Simulation summary

Formula, Space group, Case, Functional, V/N [Å3/atom], observed
CuAu-ordered Ga0.5Al0.5As, -, (110)-plane biaxial strain: +2.4%, RPBE, 25.3, -
ordered FeSe1.5S0.5, "Pm, no. 6", -, GGA-PBEsol, 15.2, -
AgRuWTi, "P4mm, no. 99", -, r2SCAN+SOC, 15.9, -
rock-salt CaSe, Fm-3m, +1% biaxial strain in the (001) plane, GGA-PBEsol, 25.7, -
2H-SiC, "P63mc, no. 186", (10-10)-plane biaxial strain: -0.5%, GFN1-xTB (tight binding), 11.2, unstrained SiC (P63mc): volume 10.34 Å³/atom (diffraction)
half-Heusler NiTiSb, -, -, r²SCAN, 17.2, volume 16.87 Å³/atom (diffraction)
Zn4S3Se, P-43m, -, PBE+D3, 20.2, -
ordered Ga0.5Al0.5Sb, "R-3m, no. 166", -, PET-OMAD-S (machine-learned potential), 23.2, -
L12 Pd3Ti, -, -, r²SCAN, 14.7, volume 13.94 Å³/atom (diffraction)
ScLaO3, "P-6m2, no. 187", -, GGA-PBEsol, 18.3, ScLaO3 (Pnma): volume 13.31 Å³/atom (diffraction)
HgF2, Fm-3m, at 6 GPa, GGA-PBEsol, 13.5, HgF2 (Fm-3m) at ambient pressure: volume 14.17 Å³/atom (diffraction)
Cs2AgBiBr6, Fm-3m, -, MS2, 36.2, -
face-centered cubic Pt, -, under 2.5 GPa, EAM (force field), 14.9, Pt (Fm-3m) at ambient pressure: volume 15.08 Å³/atom (diffraction)
D022 Al3V, "I4/mmm, no. 139", -, GGA-PBEsol, 14.4, -
Zn5La, "P6/mmm, no. 191", -, DFT-LDA, 16.8, "volume 18.36 Å³/atom (296 K, diffraction)"
IrScSi3, "I4mm, no. 107", -, AM05, 16.0, -
ordered Si0.5Ge0.25Sn0.25, "P-4m2, no. 115", -, GGA-PBEsol, 24.0, -
SnTiMg2O6, "R3, no. 146", -, GGA-PBEsol, 10.8, -
cubic BiLi3, -, -, GGA-PBEsol, 18.3, -
VZrCSi, P4/mmm, -, r²SCAN, 14.1, -
NbTiC2, "P4/mmm, no. 123", 1:1 superlattice, GGA-PBEsol, 10.5, -
In2AlN3, P-3m1, -, PET-MAD-S 1.6 (machine-learned potential), 11.1, -
cubic ZrC, -, -, revPBE, 13.2, "volume 12.98 Å³/atom (298 K, diffraction)"
Cu2AlPt, "I-4m2, no. 119", -, MACE-MPA-0 (machine-learned potential), 13.3, -